Computed values

1. BaMg2Sb2 (P-3m1): r2SCAN+rVV10 shear modulus 28 GPa, modulus of elasticity in tension 68 GPa
2. O5Ta2 (No. 194): HSE06 mean atomic volume 14.3 Å³/atom; vs experiment: O5Ta2 (Pmmm): volume 12.73 Å³/atom (diffraction)
3. L11 CoPt (R-3m): r2SCAN mean atomic volume 13.4 Å³/atom; vs experiment: CoPt (P4/mmm): volume 13.34 Å³/atom (diffraction)
4. Ga2La2Pd3 (No. 63): r2SCAN shear modulus 16 GPa, modulus of elasticity in tension 45 GPa
5. O6TeW (No. 74): r2SCAN+U density 5.18 g/cm3, formation energy with respect to competing phases 25 meV/atom
6. InSe (No. 164): r2SCAN+rVV10 net spin moment 0.00 μB per atom
7. ordered Ba0.5Sr1.5MnTiO6 (No. 115): r2SCAN mean atomic volume 11.6 Å³/atom
8. AlNaNi2O6 (011) surface (No. 62), spin polarisation off: r2SCAN+U+rVV10 (remark: may be polar) surface formation energy 1.94 J/m2
9. AsNaPtS2 (No. 29): HSE06 calculated electronic band gap 2.38 eV
10. Ga2Zr (112) surface (No. 74), slab: large: r2SCAN meta-GGA (r2SCAN) adsorption energy for *H -0.51 eV
11. KO3TiTl (No. 11): r2SCAN mean atomic volume 17.2 Å³/atom
12. Sc2Si (Pnma): r2SCAN E_f -0.65 eV atom⁻¹
13. UB6O12 (R-3): r2SCAN, for its lowest face surface energy 0.40 J/m2, ionization potential of the surface 8.04 eV
14. As2MgSi (No. 33): r2SCAN net spin moment 0.00 μB per atom
15. ThCr2Si2-type GdIr2Si2: r2SCAN mean atomic volume 16.6 Å³/atom
16. HfMgSc2Te6 (No. 163): r2SCAN+rVV10 shear modulus 26 GPa, modulus of elasticity in tension 64 GPa
17. Al2La2OsPt (011) surface (No. 26): RPBE adsorption energy of intact N2 (RPBE) -0.73 eV
18. Ru4Si3 (001) surface (No. 62): r2SCAN surface formation energy 2.38 J/m2
19. Ti4N3 (Cmmm), (021) surface: r2SCAN surface formation energy 1.69 J/m2
20. Ga2InNO3 (No. 46): HSE06 calculated E_g^dir 2.14 eV, calculated band gap with SOC 2.14 eV, density 6.61 g/cm3, formation energy with respect to competing phases 153 meV/atom
21. Mg3Te12TlZn8 (1-10) surface (No. 1): r2SCAN surface formation energy 0.27 J/m2
22. BGeO5Y (No. 15): r2SCAN net spin moment 0.00 μB per atom
23. Mn2ScTaO6 (R3): r2SCAN+U shear modulus 80 GPa, modulus of elasticity in tension 209 GPa
24. In2MgSe4 (No. 82): r2SCAN+rVV10 mean atomic volume 28.1 Å³/atom